trigonal MgSnBr6 (space group P312, no. 149) by PBEsol → elastic Debye temperature 198.1 K
Cu3AsS4 (space group I-42m), at 6 GPa by PBEsol → volume 16.8 Å³ per atom [experiment: Cu3AsS4 (Pmn21) at ambient pressure: volume 18.46 Å³/atom (diffraction)]
cubic TiNi4Ag (space group F-43m, no. 216), external pressure of 10 GPa by PBEsol → density of states within about 0.2 eV of the Fermi level 0.647 states/eV per atom
tetragonal BaZrO3 (space group I4/mcm, no. 140), sheared by +6.75% between the [100] and [001] axes by AM05 (remark: doubtful) → hole mass (harmonic mean over directions) 1.500 m_e